Simulation summary

## Zr2PtNiGe2 (P-4m2), on the lattice of Ti2PtNiGe2
PBE results
harmonic average of the effective mass of holes over crystal directions: 0.486 mₑ

## ScInGa2O6 (R3), -0.75% biaxial strain in the (0001) plane
r2SCAN results
remark: doubtful
harmonic average of the effective mass of holes over crystal directions: 3.235 mₑ

## ScAlN₂ (Cm, no. 8), +3% uniaxial strain along [001]
r2SCAN results
lattice constant a: 5.801 Å
unit cell dimension b: 9.987 Å
unit-cell edge length c: 5.076 Å
volumetric mass density: 3.386 g/cm³
mean nearest-neighbour distance: 1.941 Å
minimum first-shell distance around Sc: 2.065 Å

## Na4HgP2 (R-3m)
PBEsol results
volumetric mass density: 3.251 g/cm³
mean nearest-neighbour distance: 2.684 Å
lattice constant a: 4.970 Å
unit-cell edge length c: 25.39 Å
average distance from the Na site to the atoms in its nearest-neighbour shell: 3.191 Å
experiment: a = 5.008, c = 25.447 Å (diffraction)

## Si₂CGe (Cm, no. 8), -2.4% biaxial strain in the (010) plane
GFN1-xTB (tight binding) results
calculated band gap: 0.0 eV

## Li₅V₂F₁₃ (C2/m, no. 12)
PBE+U results
magnetic moment: 0.1 μB/atom

## Au₂In₃Sb (R3m, no. 160)
PBE+D3(BJ) results
remark: doubtful: it includes the strain energy of another functional's geometry
formation energy: -0.1 eV per atom

## La₃Ga₂Al₂Cl (Cm, no. 8), -0.8% uniaxial strain along [010]
PBEsol results
mean density of states in a window of roughly ±0.4 eV centred on EF: 0.437 states/eV per atom
strain-induced change in total energy: 0.579 meV per atom
uniaxial normal stress (compression negative): -0.899 GPa

## Ni (nickel)
PBEsol results
remark: doubtful
single-crystal elastic constant C11: 320.8 GPa
experiment: C11 246.5 GPa (fcc)

## HfZrO₄ (HZO) (I4₁/a, no. 88), +1.6% uniaxial strain along [001], other dimensions held
optB88-vdW results
average electron effective mass: 0.88 mₑ

## CuGaTe₂ (copper gallium telluride) (P4/mmm, no. 123)
PBE results
average volume per atom: 24 Å3/atom

## NbO2 (I41/amd), at 3 GPa
PBE results
average volume per atom: 12 Å3/atom
experiment: NbO2 (I41/a) at ambient pressure: volume 11.71 Å³/atom (diffraction)

## RuNiSi₄ (R-3m, no. 166)
PBEsol results
average volume per atom: 14 Å3/atom

## HfWSe₅ (I4mm, no. 107), at 1 GPa
PBE results
average volume per atom: 40 Å3/atom

## TeSe (P1, no. 1), P1 order with 33% unlike pairs
PBEsol results
formation energy: 0.0 eV per atom

## MnCoNi₄Al₄ (P4mm, no. 99)
PBE results
lattice constant a: 2.898 Å
unit-cell edge length c: 14.38 Å
volumetric mass density: 6.281 g/cm³
mean nearest-neighbour distance: 2.493 Å
minimum first-shell distance around Mn: 2.475 Å
distance from manganese to the furthest atom in its first coordination sphere: 2.898 Å